SSn₃Y₅ [P6₃/mcm] was studied in DFT (r2SCAN), where its volume equals 26 Å³/atom.
B₃HfZr [Cmcm] was studied in DFT (r2SCAN), where its volume equals 11 Å³/atom.
Within DFT (r2SCAN), Co₃Ir [Pnma] is found to have a volume of 12 Å³/atom.
Within r2SCAN+U, Cr₃MnO₂₄P₆ [P1] is found to have a volume of 12 Å³/atom.
Bi₂Cl₂STe [P3m1] was studied in r2SCAN+rVV10, where its volume equals 30 Å³/atom.
Within r2SCAN+rVV10, KNaSnS2 [C2/m] is found to have a volume of 28 Å³/atom.
Within r2SCAN+rVV10, MnSeS [R3m] is found to have a volume of 20 Å³/atom.
GdNa₂O₆Os [C2/m] was studied in DFT (r2SCAN), where its volume equals 13 Å³/atom.
Within DFT (r2SCAN), Ca₂Pd₃Pt [R3̄m] is found to have a volume of 19 Å³/atom.
Within r2SCAN+U, CeBiFe2O6 [Pc] is found to have a volume of 12 Å³/atom.
SrMg2Zn2 [C2/m] was studied in DFT (r2SCAN), where its volume equals 25 Å³/atom.
Within r2SCAN+U, Sr2CoUO6 [P21/c] is found to have a volume of 14 Å³/atom.
Within r2SCAN+rVV10, Ag₂AlSe₄Te [P1] is found to have a volume of 26 Å³/atom.
Within r2SCAN+rVV10, MgSeO₃·6H₂O [R3] is found to have a volume of 9 Å³/atom.
Measurements on SZr (P4/nmm) find a volume of 19.88 Å³/atom (diffraction). Within DFT (r2SCAN), SZr [P6₃/mmc] is found to have a volume of 18 Å³/atom.
Experiment gives Mn3O8P2 (P21/c) a volume of 12.00 Å³/atom (diffraction). Within r2SCAN+U, Mn₃O₈P₂ [P1̄] is found to have a volume of 12 Å³/atom.